Simulation summary

Q: What does DFT-PBE give for cubic lanthanum aluminate (Pm-3m) (biaxially strained by -0.8% in the (001) plane)?
A: The volume is 11 Å³/atom.
In experiments on unstrained LaAlO3 (Pm-3m), the volume is 11.11 Å³/atom (diffraction).

Q: What does DFT-PBE give for ordered Sn₀.₂₅Si₀.₂₅Ge₀.₅ (P3m1) (under uniaxial strain of +3% in the [1-100] direction)?
A: The mean transverse strain is -0.633 %.

Task: estimate the DFT-PBE result for scandium borate (R-3c) (keeping the GaBO₃ lattice).
Answer: mean distance to the nearest neighbour 1.495 Å and mean distance from the Sc site to its 6 nearest neighbours 2.037 Å

Q: What does AM05 give for Mn₂OS (P-6m2) (at 10 GPa) (remark: doubtful)?
A: The mean Fermi velocity is 2.782 10⁵ m/s.

Q: What does RPBE give for antifluorite sodium sulfide (Fm-3m) (biaxially strained by +0.8% in the (001) plane)?
A: The volume is 25 Å³/atom.
Experiment gives unstrained Na2S (Fm-3m) a volume of 23.39 Å³/atom (diffraction).

Q: What does DFT (LDA) give for ordered Rb₀.₅K₀.₅H₂N (Pm) (+1.5% strain along the [100] axis, no transverse cell relaxation)?
A: The mean distance to the nearest neighbour is 1.469 Å, the shortest distance from K to its first shell of neighbours is 2.776 Å and the longest distance from K to its first shell of neighbours is 3.046 Å.

Q: What does CHGNet 0.3.0 (machine-learned potential) give for VMoN₂ (P-3m1) (biaxially strained by +3% in the (0001) plane) (remark: without LO-TO splitting)?
A: The highest zone-center phonon frequency is 508 cm-1.

Q: What does PW91 give for rhombohedral bismuth (at 1.5 GPa)?
A: The volume is 35 Å³/atom.
Experimentally, Bi (R-3m) at ambient pressure has a volume of 34.99 Å³/atom (4 K, diffraction).

Q: What does LAK give for NaLaSn₂O₆ (P4/mmm)?
A: The volume is 13 Å³/atom.

Task: estimate the r2SCAN+rVV10 result for InB₅P₆ (Amm2).
Answer: volume 18 Å³/atom

Task: estimate the DFT-r2SCAN result for Cu2Zn3O5 (Imm2).
Answer: formation energy -1.2 eV/atom

Task: estimate the r2SCAN+D3(BJ) result for WMo₂VSe₈ (Pm).
Answer: density 7.209 g/cm³, mean distance to the nearest neighbour 2.514 Å, lattice constant a 5.955 Å, lattice constant b 3.296 Å, lattice constant c 12.46 Å and β of the conventional cell 94.56 °

Q: What does DFT-r2SCAN give for KCdI3 (Pm-3m) (at 4 GPa) (remark: without LO-TO splitting)?
A: The highest zone-center phonon frequency is 169 cm-1.

Q: What does MACE-MPA-0 (machine-learned potential) give for Ga6Sb5As (P3m1)?
A: The lowest optical phonon at the zone centre (negative if imaginary) is 28.66 cm⁻¹.

Q: What does PET-OMat-S (machine-learned potential) give for ordered Zr₀.₅Ti₀.₅Ge (Pmma)?
A: The bulk modulus is 111 GPa.

Q: What does DFT-PBEsol give for B-type Sc2O3 (C2/m) (+3% uniaxial strain along [001])?
A: The lattice constant a is 13.03 Å, the lattice constant b is 3.178 Å, the lattice constant c is 8.215 Å, the density is 4.113 g/cm³, the mean distance to the nearest neighbour is 2.065 Å and the shortest distance from O to its first shell of neighbours is 2.024 Å.
In the lab, unstrained Sc2O3 (monoclinic, C2/m) shows a density of 4.163 g/cm³.

Task: estimate the GFN1-xTB (tight binding) result for ordered W₀.₂₅Mo₀.₇₅S₁.₅Se₀.₅ (Cm) (remark: doubtful: it relaxed to a cell whose proportions differ from the given one's by over 8%).
Answer: lowest optical phonon at the zone centre (negative if imaginary) 19.77 cm⁻¹

Task: estimate the DFT-r2SCAN result for Pb₆S₅Se (C2/m) (at 1 GPa).
Answer: volume 27 Å³/atom

Task: estimate the DFT-PBE result for Fe₃PdB₂ (Fmm2).
Answer: net magnetic moment 1.1 μB/atom

Task: estimate the MACE-MPA-0 (machine-learned potential) result for In3ScO6 (R-3) (R-3 order with 50% unlike pairs).
Answer: volume 13 Å³/atom

Task: estimate the SCAN result for HfVS4 (C2/m) (no spin) (remark: doubtful).
Answer: density of states within about 0.4 eV of the Fermi level 0.543 states/eV per atom

Task: estimate the DFT-PBEsol result for wurtzite GaP (P63mc).
Answer: calculated band gap 1.3 eV
Experimentally, GaP (P63mc) has a band gap of 2.19 eV (nanostructure, film, 10 K, photoluminescence excitation).

Q: What does DFT-PBEsol give for CoNiSi₄ (C2/m) (biaxially strained by -0.75% in the (001) plane)?
A: The volume is 13 Å³/atom.

Task: estimate the rev-vdW-DF2 result for Sn₃CdO₄ (C2/m).
Answer: mean electron effective mass 0.49 m_e